Simulation summary

SrPb₂Sn (P4/mmm); DFT (PBEsol); formation energy: -0.41 eV per atom
Ca₂Ti₃O₈ (C2/m); r2SCAN meta-GGA; electronic permittivity by r2SCAN: 4.45
HI (P2₁3); r2SCAN+rVV10; density: 3.62 g/cm³; cohesive energy: 1.87 eV/atom [observed: HI (phase not stated): density 3.58 g/cm³ (corrected to 0 K)]
InCrO₃ (R3c); r2SCAN+U; holes' least distance to the next band, among the states near their edge: 0.00 eV; hole mass in the lightest direction: 2.25 mₑ; hole mass in the heaviest direction: 4.49 mₑ; holes' distance to the next band at their edge: 0.15 eV
LiScO2 (I41/amd); r2SCAN meta-GGA; electronic permittivity: 3.94; lowest optical vibration: 149 cm⁻¹; highest vibration at Γ, with the longitudinal shift: 763 cm⁻¹; largest principal refractive index: 1.99; largest principal Born charge of Sc: 3.96 e
PbLaO₂Br (Cmcm); HSE06 hybrid DFT; calculated least direct gap: 4.53 eV
PbAs₂O₆ (P-31m); r2SCAN, of the electrons alone, at long wavelengths; refractive index: 2.030; birefringence: 0.001 [observed: refractive index 2.2 (at 589 nm)]
HgV₂O₆ (C2/m); r2SCAN+rVV10; volume: 12.0 Å³ per atom [observed: HgV2O6 (Pbca): volume 11.81 Å³/atom (diffraction)]
KNa₂Bi (Pnma); r2SCAN+rVV10; net magnetic moment: 0.00 μB per atom
SrMg₂Pt₂ (I4/mmm); r2SCAN meta-GGA; phonon-limited resistivity at 300 K along the best direction in r2SCAN: 4.25 μΩ cm; ratio of the highest to the lowest resistivity by direction in r2SCAN: 3.16; phonon-limited resistivity at 77 K by Ziman's formula in r2SCAN: 1.49 μΩ cm; rise of the phonon-limited resistivity with temperature at 300 K in r2SCAN: 0.355 % per K; Drude lifetime of the electrons at 300 K in r2SCAN: 23.0 fs; plasma energy in r2SCAN: 5.22 eV
CsNa₂CuO₂ (I4/mmm); r2SCAN+rVV10; volume: 17.3 Å³ per atom
GeP2S (Pmn21); r2SCAN+rVV10; energy above competing phases: 49 meV/atom